Simulation summary

Pd2B (Pnnm) (-1% uniaxial strain along [001]) was studied in HSEsol, where its calculated band gap equals 0.00 eV. Within rev-vdW-DF2, tetragonal strontium cadmium silicide SrCdSi (I-4m2) (with the lattice vectors of SrAgSi) is found to have a calculated band gap of 0.00 eV. Experimentally, SiC (4H, P63mc) has an electron mobility of 1000 cm²/(V s) (along c, 298 K, light doping, 1e14 cm-3), a hole mobility of 120 cm²/(V s) (in the basal plane, 298 K) and a hole mobility of 115 cm²/(V s) (along c, 298 K, light doping, 1e14 cm-3). Experimentally, SiC (6H, P63mc) has an electron mobility of 400 cm²/(V s) (298 K, Hall mobility, n-type, donor concentration 1e16 cm-3). Experimentally, SiC (phase not stated) has a hole mobility of 40 cm²/(V s) (300 K, drift mobility, highest value obtained). Within PBEsol on HSE06 bands + spin-orbit coupling, tetragonal SiC (P4_2/mnm) (remark: doubtful) is found to have an electron mobility at 300 K (along c) of 1230 cm²/(V s), an electron mobility at 300 K (normal to the strained plane) of 1230 cm²/(V s), a hole mobility at 300 K (mean over directions) of 360.0 cm²/(V s), a hole mobility at 300 K (in the basal plane) of 476.4 cm²/(V s), a hole mobility at 300 K (along c) of 127.4 cm²/(V s) and a hole mobility at 300 K (in the strained plane, on average) of 476.4 cm²/(V s). Experimentally, unstrained Ba5Ta4O15 (hexagonal layered perovskite, P-3m1) has an optical gap of 3.97 eV (powder, 298 K, UV-vis diffuse reflectance). hexagonal perovskite Ba5Ta4O15 ([1-100] axis strained uniaxially by +0.8%) was studied in PBEsol, where its calculated band gap equals 3.07 eV. Experimentally, Mg0.5Zn0.5O (alloy) has a band gap of 4.5 eV (film, metastable solid solution). Within HSE06, hexagonal ordered Mg0.5Zn0.5O (P6_3mc) is found to have a calculated band gap of 3.43 eV. Within HSE12s, V6N (P-31m) (on the lattice of Ti6N) is found to have a calculated band gap of 0.00 eV. Within HISS+SOC, monoclinic ordered BaZn1.5Cd0.5O3 (C2) is found to have a calculated band gap of 3.56 eV. Within M08-HX, tetragonal GaAl2P2As (I-4m2) ([110] axis strained uniaxially by +4.5%) is found to have a calculated smallest direct gap of 4.400 eV. In the lab, GaTe (C2/m) shows a volume of 29.94 Å³/atom (diffraction). rhombohedral gallium telluride GaTe (R3m) was studied in LDA, where its volume equals 29.1 Å³/atom. Within SevenNet-0 (machine-learned potential), Au3SeF2 (Immm) is found to have a lowest optical phonon at the zone centre (negative if imaginary) of -142.4 cm⁻¹. Within r2SCAN, CdHg2Zn2Se5 (I-4m2) (+2% biaxial strain in the (001) plane) (remark: without LO-TO splitting) is found to have a highest zone-center phonon of 206 cm-1. rhombohedral ordered Ba0.5Sr0.5S0.5Te0.5 (R3m) was studied in rSCAN, where its hole mass (harmonic mean over directions) equals 0.507 m_e. Co8Sn (I4/mmm) was studied in PBEsol+DMFT, where its largest lasting moment of a d shell in the paramagnet equals 0.833 μB, its largest instantaneous moment of a d shell equals 1.608 μB and its mass enhancement of the quasiparticles equals 2.385. rhombohedral Ti-Co-Ir compound Ti2CoIr3 (R-3m) was studied in r2SCAN, where its bulk modulus equals 261 GPa. Within r2SCAN, orthorhombic Ta-Ga compound TaGa (Cmcm) is found to have a formation energy of -0.27 eV/atom. tetragonal Ca-Ir-Sn compound CaIrSn (P4/nmm) (+1.5% biaxial strain parallel to (001)) was studied in r2SCAN, where its volume equals 23.6 Å³/atom. Fe2Pt (Fd-3m) was studied in PBEsol, where its lowest optical phonon at the zone centre (negative if imaginary) equals 121.1 cm⁻¹. Within vdW-DF-cx, tetragonal MgNaAgSnS4 (I-4) is found to have an electron effective mass of 0.22 m_e. Within r2SCAN, orthorhombic gallium niobium oxide GaNbO4 (Pnc2) is found to have a density of 5.895 g/cm³, a mean distance to the nearest neighbour of 1.914 Å, a lattice constant a of 4.912 Å, a lattice constant b of 4.658 Å, a lattice constant c of 5.580 Å and a shortest distance from Ga to another atom of 1.933 Å. Within PBEsol, Hf2TaNb5S12 (P1) is found to have an electron effective mass of 0.41 m_e. tetragonal Zr-Al-Ga compound ZrAl2Ga (I4/mmm) was studied in HSEsol, where its bulk modulus equals 115 GPa. monoclinic scandium niobium oxide Sc2Nb2O7 (C2/m) was studied in HSE06, where its elastic Debye temperature equals 507.5 K. Within LDA, cubic calcium magnesium silicide Ca5Mg3Si4 (P-43m) (remark: doubtful: it includes the strain energy of another functional's geometry) is found to have an energy of mixing from Mg2Si and Ca2Si in the Fm-3m structure of -31.34 meV/atom. trigonal HfZr2Se3Te3 (P3m1) was studied in rVV10, where its bulk modulus equals 31 GPa.